Computed values

At the r2SCAN+U level, CaMoF6 (space group P4/mnc) shows a volume per atom of 18.3 Å3/atom. At the r2SCAN+D4 level, SiH2F2·H2O (space group P21) shows a volume per atom of 10.8 Å3/atom. At the r2SCAN+U+rVV10 level, KMoOCl4 (space group P4) shows a net spin moment of 0.00 μB per atom. At the r2SCAN+U fit to orders level, MnFeVO5 (space group C2/c) (transition: Néel) shows a mean-field T_N from exchange constants fitted to magnetic orderings of 411 K, a Weiss constant from a fit to ordered spin states of -514 K, a magnon band width W_mag (fit to spin configurations) of 52 meV and a spin-wave velocity vsw from exchange constants fitted to different magnetic orders of 11.2 km/s. At the a study of an altermagnet's splitting in HSE06 (with r2SCAN+rVV10's k-mesh correction) level, K4TiMn2Sb4 (space group I-42m) (remark: from a coarse k-mesh) shows a mean altermagnetic spin-splitting energy calculated with the HSE06 hybrid functional of 0.266 eV. According to DD-r2SCANH with spin-orbit coupling, HfTa2O6F2 (space group Cm) has a lowest direct band-to-band transition energy minus band gap in DD-r2SCANH of 0.67 eV. At the r2SCANh level, rubidium tantalate (space group Amm2) shows a volume per atom of 13.2 Å3/atom. When RbTaO3 (C2/m) is measured, the volume is 16.53 Å³/atom (diffraction). At the r²SCAN level, YCoGa5 (space group P4/mmm) shows an elastic shear modulus of 61.3 GPa and an elastic modulus of 152 GPa. According to r²SCAN, ordered RbI0.8Br0.2 (space group Amm2) has a crystallographic density Dx of 3.21 g/cm3, an E_hull (compound itself excluded from the hull) of 38 meV atom⁻¹ and a cohesive energy of 2.75 eV/atom. At the r2SCAN+rVV10 level, lithium metaborate dihydrate (space group P21) shows a crystallographic density Dx of 1.84 g/cm3, an E_hull (compound itself excluded from the hull) of 10 meV atom⁻¹ and a cohesive energy of 4.55 eV/atom. When LiB(OH)4 (Pbca) is measured, the density is 1.8 g/cm³ (298 K). According to r2SCAN+rVV10, Ga2AlTe3 (space group C2/m) has a net spin moment of 0.00 μB per atom. At the r²SCAN level, Ca3Si2B14 (space group I4/mmm) (NM calculation) shows a crystallographic density Dx of 2.67 g/cm3, a cohesive energy of 5.73 eV/atom and a DOS at the Fermi level of 0.09 per eV per atom. At the r²SCAN level, Heusler ScCu2Ga (space group Fm-3m) shows a formation energy per atom of -0.40 eV/atom. According to HSE06, Pb2O(O2) (space group Pcc2) has a computed energy band gap of 2.38 eV. According to HSE06, Li2Mo2O7 (space group C2) has a computed Eg (direct) of 5.47 eV. According to r²SCAN, K6O(CO3)2 (space group R-3) has a net spin moment of 0.00 μB per atom. At the PBEsol+DMFT at 600 K, paramagnetic level, LaMnPO (space group P4/nmm) (double counting: following, kelvin: 600) shows a PM-phase electronic gap within DMFT of 0.7 eV, a maximum persistent local moment μ_loc (one Cartesian component, paramagnetic DMFT) of 4.3 μB and a largest single-axis instantaneous local moment from dynamical mean-field theory of 4.42 μB. In the lab, LaMnPO (P4/nmm) shows a band gap of 1.0 eV (295 K, infrared transmission). According to r²SCAN, ScCuAl2 (space group Cmcm) has a volume per atom of 16.3 Å3/atom. At the r²SCAN level, MnNiIn (space group P63/mmc) shows a formation energy per atom of -0.14 eV/atom. At the r²SCAN level, Li3RhO3 (space group P-31c) shows a formation energy per atom of -1.63 eV/atom. According to r2SCAN+rVV10, Na2Zn3Te4 (space group Ibam) has a net spin moment of 0.00 μB per atom. At the r²SCAN level, CuCo(CO3)2 (space group P21/c) shows a max. atomic moment of 2.57 μB, a saturation magnetisation μ_0M_s of 0.00 T and a FM stabilisation energy against the most favourable competing order of -4 meV per magnetic atom. At the PBE level, Gd2RhPd3Sn2 (space group Pn-3m) shows a net spin moment of 0.00 μB per atom. According to PBE, CaMg3 (space group Pm-3m) (NM calculation) has a crystallographic density Dx of 1.73 g/cm3, a cohesive energy of 1.64 eV/atom and a DOS at the Fermi level of 0.64 per eV per atom. At the r²SCAN level, Mo2ZnN (space group P-3m1) shows an incompressibility of 222 GPa. According to r²SCAN, MgNiGa (space group Cmcm) has a crystallographic density Dx of 5.85 g/cm3, a cohesive energy of 3.42 eV/atom and a DOS at the Fermi level of 0.35 per eV per atom. At the PBE level, chromium(II) sulfide (space group Pbcm) shows a formation energy per atom of -0.52 eV/atom. In the lab, CrS (monoclinic, C2/c) shows a formation enthalpy of -155.6 kJ/mol (298 K). At the r²SCAN level, TlRa2SbO6 (space group Fm-3m) shows a volume per atom of 15.4 Å3/atom. At the r²SCAN level, H2Cl2O5 (space group P1) shows a net spin moment of 0.00 μB per atom. At the HSE06 level, Rb3KNa2P2 (space group P-4m2) shows a computed Eg (direct) of 1.69 eV. At the r²SCAN level, lead manganite (space group Pm-3m) shows a crystallographic density Dx of 9.19 g/cm3, an E_hull (compound itself excluded from the hull) of 141 meV atom⁻¹ and a cohesive energy of 4.54 eV/atom. According to r2SCANh, CsInO2 (space group R-3m) has a volume per atom of 16.8 Å3/atom.